Calculated properties

r2SCAN+U run on zinc iron aluminum oxide Zn₂FeAl₃O₈ (R3̄m, rhombohedral) finished: atomic volume = 9.8 Å³/atom
DFT-r2SCAN run on HfZrO4 (P21/c), (12-1) surface, against: InP finished: ionisation energy I at the semilocal level = 7.46 eV, electron affinity at the semilocal level = 3.07 eV
DFT-r2SCAN run on LiRhSiO₄ (Pnma, orthorhombic) finished: magnetization M = 0.00 μ_B/atom
DFT-r2SCAN run on lead monoxide (PbO) (Imma, orthorhombic), (011) facet finished: γ_surf = 0.13 J/m^2
DFT-PBEsol run on Ta₆B₄C₅ (C2/m, monoclinic) finished: theoretical electronic band gap = 0.00 eV
DFT-HSE06 run on lanthanum iridium oxide La₁₃Ir₃O₂₄ (R3̄, rhombohedral) finished: theoretical electronic band gap = 3.46 eV
DFT-HSE06 run on rubidium rhodium iodide Rb₃Rh₂I₉ (P6₃/m, hexagonal) finished: theoretical electronic band gap = 1.67 eV
r2SCAN+U run on Ti₂GeO₆ (C2/m, monoclinic) finished: atomic volume = 11.1 Å³/atom
DFT-r2SCAN run on mercury cadmium oxide HgCd₃O₄ (Pmn2₁, orthorhombic) finished: atomic volume = 16.6 Å³/atom
r2SCAN+rVV10 run on scandium chromium molybdenum oxide Sc₄Cr₅MoO₂₄ (P2₁2₁2, orthorhombic) finished: magnetization M = 0.00 μ_B/atom
DFT-HSE06 run on HoSeCl (Pmmn, orthorhombic) (remark: 4f levels left out) finished: theoretical direct gap Eg^dir = 3.17 eV, theoretical band-gap energy (incl. SOC) = 3.04 eV
DFT-r2SCAN run on MnGa₁₅As₁₅Se (Cm, monoclinic) finished: formation energy = -0.45 eV/atom
DFT-r2SCAN run on TaCu₃Po₄ (P4̄3m, cubic) finished: formation energy = -0.07 eV/atom
r2SCAN+rVV10 run on Al₄Sb₃As (I4̄2m, tetragonal) finished: theoretical direct gap Eg^dir = 1.36 eV
DFT-r2SCAN run on KBa₂Ta₂VO₉ (P3̄m1, trigonal) (remark: the magnetic order is undecided) finished: magnetization M = 0.00 μ_B/atom
DFT-r2SCAN run on Sc9Zr4Re23 (P31m) finished: formation energy = -0.37 eV/atom
DFT-PBEsol run on PdPt3Bi4 (P-3m1) finished: density ρ = 14.10 g/cc, energy above the convex hull of competing phases = 2 meV per atom, DOS at EF = 0.48 per eV per atom
r2SCAN+rVV10 run on rock-salt lead sulphide finished: atomic volume = 26.2 Å³/atom [lab value: volume 25.98 Å³/atom (200 K, diffraction)]
DFT-r2SCAN run on Os₂Te₃Se(100) slab (P2₁, monoclinic) finished: γ_surf = 1.07 J/m^2
DFT-r2SCAN run on Cu2BeSiTe4 (I-4), (101) surface finished: γ_surf = 0.43 J/m^2
r2SCAN+rVV10 run on scandium rhodium sulfide Sc₃RhS₆ (Fdd2, orthorhombic) finished: atomic volume = 19.9 Å³/atom
r2SCAN, of the electrons alone, at long wavelengths run on zirconium germanate (ZrGeO₄) (I4₁/a, tetragonal) finished: refractive index n = 2.128, optical birefringence = 0.058
DFT-PBEsol run on Hf2AlGe (Amm2) finished: shear modulus μ = 71 GPa, E = 181 GPa
DFT-r2SCAN run on titanium aluminum boride Ti₂AlB₆ (P6/mmm, hexagonal) finished: B0 = 234 GPa
DFT-r2SCAN run on dibarium silicide (Ba₂Si) (P6̄2m, hexagonal) finished: density ρ = 4.38 g/cc, energy above the convex hull of competing phases = 34 meV per atom, E_coh per atom = 3.33 eV/atom, DOS at EF = 0.02 per eV per atom
DFT-r2SCAN run on PrSbTe (P4/nmm, tetragonal) finished: density ρ = 7.04 g/cc, energy above the convex hull of competing phases = -90 meV per atom, DOS at EF = 0.23 per eV per atom
r2SCAN+rVV10 run on bismuth trisulfide (Bi₂S₃) (Fddd, orthorhombic) finished: atomic volume = 28.1 Å³/atom [lab value: Bi2S3 (Pnma): volume 24.91 Å³/atom (diffraction)]
r2SCAN+rVV10 run on ZnIn2SiP4 (Pc) finished: density ρ = 4.24 g/cc, energy above the convex hull of competing phases = 14 meV per atom, E_coh per atom = 3.61 eV/atom
DFT-r2SCAN run on Nb3In2C2 (P-3m1) finished: atomic volume = 15.8 Å³/atom
DFT-HSE06 run on PtGe₂Te₂I₂Br₂ (P3̄m1, trigonal) finished: theoretical direct gap Eg^dir = 1.17 eV, theoretical band-gap energy (incl. SOC) = 0.82 eV
r2SCAN+U run on Ca₇Mn₈Si₁₇O₄₈(010) slab (P1, triclinic) (remark: may be polar) finished: γ_surf = 1.01 J/m^2
r2SCAN+rVV10 run on Mg₈MoCd₇AlSn₁₅As₃₂(101) slab (P4̄, tetragonal) finished: γ_surf = 0.74 J/m^2